crystal  symmetry  case  method  remark  result  lab value
orthorhombic Al1 La2 Te1  No. 63  temperature: 300, mass of: Al, mass: 128.0  Boltzmann equation in r2SCAN, with Al's mass set to 128  without scattering by electrons or spins; metallic, and in good metals electrons carry most of the heat; the lattice part leaves out scattering by electrons, so may be too high  r2SCAN lattice thermal conductivity κ_lat in the b direction at 300 K from the Boltzmann transport equation with one element's mass altered 1.94 W/(m·K); lattice thermal conductivity along the c axis at 300 K (BTE, r2SCAN, one element's mass modified) 7.47 W/(m·K)  -
triclinic ordered Ag2Te0.5Se2.5  No. 1  temperature: 300  Boltzmann equation in r2SCAN  -  r2SCAN Boltzmann-equation mean phonon linewidth relative to frequency at 300 K 15.00 %  -
tetragonal Be4 Mg1 Ni5  No. 123  -  G₀W₀@r2SCAN  -  G0W0 electron lifetime at 2 eV 6.6 fs; G0W0 electron inelastic scattering length at 2 eV 6.2 nm; G0W0 electron inelastic scattering length at 5 eV 1.2 nm; G0W0 hole lifetime at 2 eV 5.7 fs; inelastic mean free path (IMFP) of 2 eV holes from G₀W₀ 0.78 nm  -
orthorhombic B4 Ta3 Zr1  No. 25  -  r²SCAN  -  average volume per atom 11.8 Å³ per atom  -
hexagonal O1 Sr1  No. 194  -  r2SCANh  -  enthalpy of formation -2.88 eV/atom  O1 Sr1 (Fm-3m): formation enthalpy -3.068 eV/atom (298 K, Kubaschewski thermochemical tables)
trigonal Mn4 O9 Sb2  No. 165  -  r²SCAN  -  maximum local magnetic moment 4.14 Bohr magnetons; magnetization 0.00 T; lowest energy among non-FM spin configurations, referenced to FM -55 meV per magnetic atom  -
betaII-Li2FeSiO4  -  -  r²SCAN  -  ρ 3.29 g/cm³; E_hull (compound itself excluded from the hull) 35 meV/atom; crystal binding energy relative to isolated atoms 5.36 eV/atom  -
Ti2Nb2C3  R-3m  -  r²SCAN  -  theoretical energy band gap 0.00 eV  -
trigonal Co6 Cr1 Ga5  No. 164  double counting: fixed, bands: r2scan, kelvin: 600  r2SCAN+DMFT at 600 K with a fixed double counting  -  relative change in resistivity for a tenfold reduction in the assumed scattering rate 18 %; paramagnetic PF (DMFT, 600 K) 5.3 μW/(cm K²); κe(600 K) from paramagnetic DMFT 9.8 W/(m·K)  -
monoclinic Ba1 O3 Sn2  No. 15  -  HSE06, on the structure from r2SCAN+rVV10  -  optical dielectric constant ε∞ calculated with HSE06 5.26  -
orthorhombic Cd1 Mg2 Se5 Zn2  No. 44  -  HSEsol, of the electrons alone, at long wavelengths  -  optical birefringence 0.015; n 2.305  -
Sc3Pd2In3  P-62m  -  r²SCAN  -  B0 93 GPa  -
rock-salt PaAs  -  -  r²SCAN  -  B0 123 GPa  -
HfTi5N4  C2/m  -  r²SCAN  -  magnetic moment per atom 0.00 μ_B/atom  -
orthorhombic Bi1 Y1 Zr2  No. 63  -  r²SCAN  -  ρ 7.61 g/cm³; E_hull (compound itself excluded from the hull) 8 meV/atom; crystal binding energy relative to isolated atoms 5.00 eV/atom; density of states at the Fermi level 0.88 per eV per atom  -
o-Zr3N4  -  -  HSE06, on the structure from r2SCAN+rVV10, of the electrons alone, at long wavelengths  -  refractive index from the HSE06 hybrid functional 2.954; birefringence Δn calculated with HSE06 0.131  Zr3N4 (phase not stated): refractive index 3.2